Simulation summary

compound & space group & system & theory & remark & result & measured \\
\hline
beta-Sn3N4 & P63/m & - & PET-OMAD-S (machine-learned potential) & - & lowest optical phonon frequency at Γ (imaginary shown as negative) -267.4 1/cm & - \\
GeSi$_{3}$C$_{3}$Sn & C2 & - & SCAN & - & calculated lowest direct band-gap energy E$_{dir}$ 0.653 eV & - \\
MnSnTa$_{2}$O$_{8}$ & C2/m & +2.4% (100) biaxial strain & GGA-PBEsol & - & longest Sn bond length in the first coordination shell 2.091 Å; relative change in the (100) interplanar spacing -2.184 % & - \\
1T-titanium diselenide & P-3m1 & -2.4% (0001) biaxial strain & PBE+D3(BJ) & - & relative change in the (0001) interplanar spacing 1.471 % & - \\
Co2MnFe3O8 & R-3m & - & r²SCAN & - & calculated band gap on the k-point mesh, which may exceed the true gap (0 if below 0.1 eV) 0.00 eV & - \\
GeTiO$_{3}$ & Amm2 & - & GGA-PBE & - & directionally averaged hole effective mass (harmonic mean) 0.767 m_e & - \\
Sc$_{2}$FeBiO$_{6}$ & R3 & - & GGA-PBE & - & average volume per atom 12.6 Å3/atom & - \\
cubic HfO2 & Fm-3m & - & MACE-MPA-0 (machine-learned potential) & - & shear modulus (VRH average) 111.1 GPa; Hill-averaged Young's modulus 289.9 GPa; relative total energy (P42/nmc phase taken as zero) 26.18 meV per atom; polycrystalline Poisson's ratio ν (Hill average) 0.305; longitudinal sound speed in the polycrystalline material 6.081 km s⁻¹; transverse elastic wave velocity in the polycrystal 3.220 km s⁻¹ & HfO2 (P21/c): shear modulus = 109.2 GPa (powder, sonic resonance at room temperature); HfO2 (monoclinic, P21/c): Young's modulus = 240 GPa (298 K); HfO2 (phase not stated): Poisson's ratio = 0.2 \\
ZrV$_{3}$Si$_{2}$Ge$_{2}$ & Pm & - & GGA-PBE & doubtful: it includes the strain energy of another functional's geometry & ΔH$_{f}$ -0.32 eV atom⁻¹ & - \\
KLaTi$_{2}$O$_{6}$ & Amm2 & - & PBE0 & - & calculated E$_{g}$ 4.14 eV & - \\
CsSnI$_{2}$Br & Imma & Imma ordered phase & GGA-PBEsol & - & energy relative to the ordered P4/mmm structure 2.351 meV per atom & - \\
beta-quartz germanium dioxide & - & - & HSE & - & calculated E$_{g}$ 4.68 eV & GeO2 (rutile, P42/mnm): band gap = 4.68 eV \\
lithium thioantimonate (Li$_{3}$SbS$_{4}$) & I-43m & - & GGA-PBE & - & calculated E$_{g}$ 1.91 eV & - \\
Cu$_{6}$SnMoS$_{8}$ & Pm & +0.5% (001) biaxial strain & GGA-PBEsol & - & longest Sn bond length in the first coordination shell 2.432 Å; relative change in the (001) interplanar spacing -0.573 % & - \\
Co$_{4}$GeTi & P-6m2 & pressurized to 10 GPa & DFT-LDA & - & DOS near E$_{F}$ (about ±0.2 eV) 1.022 states/eV per atom & - \\
TaWS2Se2 & P-6m2 & - & r²SCAN & - & DOS near E$_{F}$ (about ±0.2 eV) 0.419 states/eV per atom & - \\
ZrTaAlC & P-3m1 & with the lattice vectors of TiTaAlC & GGA-PBEsol & - & mean NN distance 2.314 Å; average Zr-site bond length (3 nearest neighbors) 2.190 Å & - \\
TaVO$_{5}$ & Pm & pressurized to 3 GPa & DFT-LDA & - & directionally averaged hole effective mass (harmonic mean) 1.777 m_e & - \\
strontium titanate (SrTiO$_{3}$) & R3m & +2.25% (11-20) biaxial strain & rev-vdW-DF2 & doubtful: the cells may differ in a second way, such as a distortion that only some of them made, so their differences needn't come from the stated change & energy difference ΔE with respect to the unstrained lattice 11.23 meV per atom & - \\
hexagonal tungsten trioxide & P6/mmm & - & PET-OMat-S (machine-learned potential) & doubtful & relative total energy (P1 phase taken as zero) -47.02 meV per atom & - \\
HfZrCSe & R3m & - & WC & doubtful: the smearing may have much effect on the result & D(E$_{F}$) 0.260 states/eV per atom & - \\
AuCuSnBi & P3m1 & - & WC & doubtful: it includes the strain energy of another functional's geometry & ΔH$_{f}$ -0.07 eV atom⁻¹ & - \\
CdSn$_{2}$Se$_{2}$Te & C2/c & C2 chemical order, 56% hetero-pairs & SCAN & - & DOS near E$_{F}$ (about ±0.4 eV) 0.100 states/eV per atom & - \\
zirconium nitride fluoride (ZrNF) & F-43m & under uniaxial strain of +0.5% in the [001] direction & GW (G0W0 from PBE) & - & calculated lowest direct band-gap energy E$_{dir}$ 4.956 eV & - \\